First-principles data

Ca2 Pt4 Sn1 Zn3 [#115], neutral vacant zinc site (VZn) (8-fold site), supercell of 30 atoms by HISS => D(E) averaged from about 0.4 eV below to about 0.4 eV above E_F 0.276 states/eV per atom
Hf1 N5 Nb4 [#87], carbon incorporated on the nitrogen sublattice (CN) (next to 2 Hf and 4 Nb), site fraction 1/20 by DFT-r2SCAN => D(E) averaged from about 0.4 eV below to about 0.4 eV above E_F 0.307 states/eV per atom
Au1 Nb3 [#123], (110) face, film 11.9 angstroms in thickness by DFT-PBEsol => D(E) averaged from about 0.2 eV below to about 0.2 eV above E_F 0.967 states/eV per atom
S2 Se1 Zn3 [#156], (11-20) face, film 5.8 angstroms in thickness by TPSS => ionisation energy 5.90 eV
Ag3 Te2 [#113] by BEEF-vdW (remark: doubtful: it includes the strain energy of another functional's geometry) => E_form 0.02 eV atom⁻¹
Ge [#139] by DFT (LDA) => volume 23.9 Å^3/atom; vs lab value: Ge (Fd-3m): volume = 22.63 Å³/atom (298 K, diffraction)
LaPd6Cu6 [C2/m], neutral Pd vacancy (site 3 of 3), 26-atom cell, from the pure elements by DFT-PBEsol => E_f 1.79 eV
Pt3 S3 Se2 Te1 [#156] by GFN1-xTB (tight binding) => D(E) averaged from about 0.4 eV below to about 0.4 eV above E_F 0.241 states/eV per atom